First-principles data

| compound | symmetry | system | functional | result | measured |
|---|---|---|---|---|---|
| CdFeO3 | Pnma | (100) surface | r²SCAN | surface energy 0.89 J/m² | - |
| Pb16Zn4Ti4Nb7SbO48 | Cm | - | G0W0 with spin-orbit coupling | calculated band gap 3.08 eV | - |
| Al4Ga2O9 | P-3c1 | - | HSE06 | calculated least direct gap 6.65 eV | - |
| Hf3SnO8 | P2 | (001) surface, against: SiC | r²SCAN | semilocal ionisation energy 7.57 eV; semilocal electron affinity 3.15 eV | - |
| CuKTe | P63/mmc | - | HSE06 | energy of formation -0.76 eV per atom | - |
| MgPtIn | Pnma | (112) surface | r²SCAN+rVV10 | surface energy 1.24 J/m² | - |
| PdBa2Ge3 | Fmmm | - | GGA-PBEsol | bulk modulus 55 GPa | - |
| Ti6TlSn | Pm-3 | - | r²SCAN | energy of formation -0.20 eV per atom | - |
| MoTiN2 | Pnma | (012) facet | r²SCAN | surface energy 1.87 J/m² | - |
| PbCd16Be7O24 | P1 | no spin | r²SCANh | calculated band gap 1.13 eV | - |
| HfMg2N2 | P-3m1 | - | r²SCAN+rVV10 | energy of formation -1.28 eV per atom | - |
| Cu63Sn | Fm-3m | - | r²SCAN | bulk modulus 160 GPa | - |
| Pd3S2 | R32 | (10-11) facet | r²SCAN | work function 4.90 eV | - |
| Mg4Ca7BaO12 | P3m1 | - | PBE0 | calculated band gap 5.97 eV | - |
| HgLa3O | Imma | - | r²SCAN+rVV10 | bulk modulus 72 GPa | - |
| Ge2Se3 | R-3m | - | optB86b-vdW | exfoliation energy 27.3 meV/Å² | - |
| CaPtGa4 | Cmcm | - | r²SCAN+rVV10 | density 7.82 g/cm³; energy above competing phases 41 meV/atom; cohesive energy 4.03 eV/atom; states at Fermi level 0.27 per eV per atom | - |
| B4C | Cm | Ni on B's site | the study of a defect (r²SCAN, against HSE06's band edges) | defect's formation energy in mid-gap, under the growth that favours it 2.22 eV | - |
| CrCuAs2S6 | C2/c | - | r²SCAN+rVV10 | calculated band gap 0.68 eV | - |
| cubic Laves phase Ir2Zr | - | (210) facet | r²SCAN | work function 4.31 eV | - |
| Rh5BaP2 | Immm | (001) facet | r²SCAN | work function 2.61 eV | - |
| Nb4SiC2 | Cmcm | - | r²SCAN | energy of formation -0.67 eV per atom | - |
| MnHg3Ag8Ge4O16 | Imm2 | - | r²SCAN | shear modulus 12 GPa; Young's modulus 35 GPa | - |
| InB3O6 | C2 | - | r²SCAN for the defects, against the other code's G0W0 band edges | p-type doping limit above G0W0's valence-band top 1.85 eV; n-type doping limit below G0W0's conduction-band bottom -0.03 eV | - |
| AlSnO4B | Pnma | - | HSE06 | least vertical distance from the electrons' band to the next, near its edge, in HSE06, up to 5 eV 0.00 eV | - |
| Hg4TeS3 | Pmn21 | - | HSE06 | calculated band gap 0.28 eV | - |
| gamma-WFe2O6 | - | neutral oxygen monovacancy, O-rich conditions | r²SCAN | defect formation energy 3.23 eV | - |
| Sc3GaO6 | R-3 | - | DD-r²SCANH with spin-orbit coupling | calculated band gap 7.30 eV | - |
| Be2CdTe3 | Fdd2 | - | r²SCAN+rVV10 | mean electron mass 0.43 electron masses | - |
| rhombohedral perovskite NbKO3 | - | - | r²SCAN | energy of formation -2.78 eV per atom | NbKO3 (orthorhombic perovskite, Amm2): formation enthalpy -1336 kJ/mol (powder, 298 K, oxide melt solution calorimetry with thermochemical cycle) |
| In12PdLa4 | Im-3m | - | r²SCAN | mean energy of a set of vacancies 1.12 eV | - |
| Ag2SiSeS2 | Cmc21 | - | r²SCAN+rVV10 | bulk modulus 56 GPa | - |